crystal, space group, case, method, remark, result, expt.
Cd2NF, I4_1/amd, -, MS0, -, calculated VBM–CBM gap 0.00 eV, "Cd2NF (alloy, Fm-3m): optical gap 2.48 eV (298 K, UV-vis diffuse reflectance)"
w-BN, P6_3mc, -, HISS, -, frequency of the lowest Γ-point optical mode (negative values denote imaginary frequencies) 501.3 cm^-1, -
As2Al2N3P, Pmm2, -, DFT-r2SCAN, -, density of states N(E) averaged over approximately EF ± 0.2 eV 0.036 states/eV per atom, -
MoMgSrBaO6, F-43m, -, DFT (LDA), -, heat of formation -3.16 eV per atom, -
Pt6Fe3ScZr2, C2/m, -, PET-OMat-S (machine-learned potential), -, polycrystalline shear wave velocity 2.426 km/s; Debye characteristic temperature from elastic data 321.7 K, -
Al3Ga2InSb6, P3m1, -, PBEsol+D3(BJ), -, atomic volume 28.8 Å3/atom, -
Li5PO, P4/mmm, -, DFT-r2SCAN, doubtful: two programs disagree under PBEsol, total (electronic + ionic) dielectric constant 29.2, -
TlScF6, R-3, +1.2% uniaxial strain along [0001], vdW-DF2, -, atomic volume 15.3 Å3/atom, -
MnBi2CuO6, C2/m, -, DFT-PBEsol, not the ground state, frequency of the lowest Γ-point optical mode (negative values denote imaginary frequencies) -40.62 cm^-1, -
Y2C electride, R-3m, -, HSEsol, -, density of states N(E) averaged over approximately EF ± 0.2 eV 0.497 states/eV per atom; avg. Fermi velocity vF 3.905 10⁵ m/s, -
Ti2HfBa3P6, C2/m, -, DFT-HSE06, -, atomic volume 23.2 Å3/atom, -
Ti3TaC2N2, I4/mmm, -, DFT-HSE06, -, density of states N(E) averaged over approximately EF ± 0.2 eV 0.281 states/eV per atom, -
Na2H2ClF3, Pm, "+4.5% biaxial strain in the (001) plane, other dimensions held", DFT-HSE06, -, frequency of the lowest Γ-point optical mode (negative values denote imaginary frequencies) 53.53 cm^-1, -
AlWO4, Cmmm, -, DFT-PBEsol, -, density of states N(E) averaged over approximately EF ± 0.2 eV 0.218 states/eV per atom; Hill shear modulus 143.3 GPa; VRH-averaged elastic modulus E 361.9 GPa; Poisson's ratio (Hill) 0.262; vL (polycrystal) 7.626 km/s; polycrystalline shear wave velocity 4.329 km/s, -
Al2InNAs2, Cm, at 12 GPa, DFT (LDA), -, density of states N(E) averaged over approximately EF ± 0.2 eV 0.091 states/eV per atom, -
IrLaGe, P6_3/mmc, -, DFT-PBEsol, -, density of states N(E) averaged over approximately EF ± 0.2 eV 0.794 states/eV per atom; polarization-averaged intraband plasma energy 3.830 eV; intraband plasma frequency ωp (E ∥ ab) 3.967 eV; Drude plasma energy ħω_p along the c axis 3.541 eV; (ρλ)_avg over directions 15.46 10⁻¹⁶ Ω m²; product of resistivity and electron mean free path in the ab plane 15.80 10⁻¹⁶ Ω m², -